First-principles data

MgZn3SeTe3 [R3m] by PET-MAD-S 1.6+D3(BJ) (machine-learned potential) → GH 21.42 GPa, E_VRH 56.14 GPa, stiffness matrix element C11 85.36 GPa, stiffness matrix element C12 34.58 GPa, stiffness matrix element C13 29.11 GPa, stiffness matrix element C33 88.13 GPa
A15 Nb3Sn [Pm-3n], under biaxial strain of +3% in the (001) plane by LDA (VWN) → DOS within ~0.2 eV of EF 1.243 states/eV per atom
MoSi3C4 [Pmm2], ordered Pmm2 structure by PBEsol+DMFT → largest screened d-shell local moment in the paramagnetic phase 0.394 μ_B, largest instantaneous d-electron local moment 1.800 μ_B, quasiparticle mass enhancement factor m*/mb 1.311
In3S4 [Cmmm], cell parameters taken from Sc3S4 by r2SCAN → bulk modulus K 104 GPa
Mo2WPt6Cu3 [Cmmm] by PBEsol → DOS within ~0.4 eV of EF 0.541 states/eV per atom
VFeCoAu [Pmmm] by r2SCAN (remark: doubtful) → lowest zone-centre optic mode frequency (negative when imaginary) 107.1 cm^-1
WMoRuCo5 [P1] by r2SCAN → E_f 0.11 eV/atom
RuCo3Ni3 [R3m], +2.25% biaxial strain in the (0001) plane by PBEsol → computed electronic band gap 0.00 eV
Na2MnSiSe4 [P-4], under biaxial strain of -0.5% in the (100) plane by HSE06 → computed electronic band gap 2.88 eV
AgCNS [C2/c], +2.25% shear strain between [100] and [010] by MS0 → computed electronic band gap 2.61 eV; vs observed: AgCNS (C2/c): band gap 3.4 eV (powder, nanostructure, diffuse reflectance)
Ga2ZnN [Cmcm] by PET-OMat-S (machine-learned potential) → lowest zone-centre optic mode frequency (negative when imaginary) -251.6 cm^-1
VMo3 [Fm-3m], at 7.5 GPa by SG4 → power reflection coefficient at 589 nm 61.37 %, real part of the complex refractive index at 589 nm 3.951, imaginary part of the refractive index at 589 nm 4.050, real part of the complex refractive index at 193 nm 0.843, imaginary part of the refractive index at 193 nm 3.229